How well do first-principles methods describe Mn4SiO4(TeO3)Cl2 (P21/m)?

Volume
- expt.: 14.83 Å³/atom (293 K, diffraction)
- calculated, r2SCAN+U+rVV10: 14.64 Å³/atom